Calculated properties

formula, symmetry, system, theory, remark, result, measured
NiAgCu4, #6, -, PBE, -, calculated band gap 0.00 eV, -
half-Heusler TaFeSb, -, uniaxial strain ∥ [110]: +3%, HSE06, -, calculated band gap 1.66 eV, unstrained TaFeSb (F-43m): band gap = 0.53 eV (room-temperature FTIR reflectance)
HfTaSe2Te2, #8, -, PBE+D3(BJ), -, formation energy -0.76 eV per atom, -
ordered Cd0.25Zn0.75O, #8, -, PBEsol+D3(BJ), doubtful: the gap is so narrow that the bands may be inverted, mean electron effective mass 0.06 electron masses, -
ordered W0.75Mo0.25O3, #123, "uniaxial [100] strain of -3%, laterally clamped", PBEsol, -, "energy relative to the unstrained cell 27.67 meV/atom; uniaxial stress, positive in tension -22.12 GPa", -
Rb2SbNbO6, #225, -, PBEsol, -, bulk modulus 174 GPa, -
Mo2N, #166, uniaxial strain ∥ [0001]: -0.75%, MACE-MPA-0 (machine-learned potential), -, "energy relative to the unstrained cell 0.558 meV/atom; uniaxial stress, positive in tension -2.038 GPa", -
Cs3Cl2Br, #71, -, WC, doubtful, hole mass (harmonic mean over directions) 1.614 m_e, -
SiO2, #56, under biaxial strain of +1.6% in the (100) plane, PBEsol, -, "energy relative to the unstrained cell 4.209 meV/atom; mean in-plane stress, positive in tension 3.129 GPa", -
ZrVSiGe, #25, -, PBEsol, -, density of states within about 0.2 eV of the Fermi level 0.849 states/eV per atom, -
Be4CuAl, #216, under biaxial strain of -3% in the (110) plane, PBE, -, density 3.825 g/cm³; mean distance to the nearest neighbour 2.229 Å; shortest distance from Cu to its first shell of neighbours 2.458 Å; longest distance from Cu to its first shell of neighbours 2.653 Å; strain normal to the (110) plane 1.252 %, -
CdMnTe2, #8, under biaxial strain of -0.75% in the (001) plane, PBEsol, -, net magnetic moment 0.00 μB per atom, -